compound; symmetry; method; static ε_r; experiment
SrZrN₂; R3̄m; r2SCAN+rVV10; 136.1; -
NbP₅O₁₅; C2; DFT-r2SCAN; 6.5; -
MgTlSb; P4/nmm; r2SCAN+rVV10; 30.9; -
LiSbTe2; R-3m; r2SCAN+rVV10; 234.4; -
KVMoO6; Cm; r2SCAN+rVV10; 12.0; -
Cs2NaGaF6; Fm-3m; DFT-r2SCAN; 6.6; -
sanbornite (BaSi₂O₅); -; DFT-r2SCAN; 7.7; static permittivity = 6.7 (polycrystal, 92% dense, Hakki-Coleman resonator)
BaSrTh₂N₄; P6̄m2; r2SCAN+rVV10; 45.4; -
ReO₂N; Cmcm; r2SCAN+rVV10; 12.2; -
half-Heusler TiRhSb; -; r2SCAN+rVV10; 25.4; -
FrLaO₂; R3̄m; DFT-r2SCAN; 25.1; -
LuRhF6; R-3; DFT-r2SCAN; 5.7; -
NaBF4; P6222; r2SCAN+rVV10; 3.6; -
wolframite-type MgMoO4; P2/c; DFT-r2SCAN; 14.5; MgMoO4 (C2/m): static permittivity = 7.07 (ceramic, microwave frequency)
2H-MoS₂; P6₃/mmc; r2SCAN+rVV10; 11.8; static permittivity = 6.28 (2H, along c, infrared reflectivity)
MoO₃; P2₁; r2SCAN+rVV10; 19.2; MoO3 (Pnma): static permittivity = 20 (300 K, average over directions)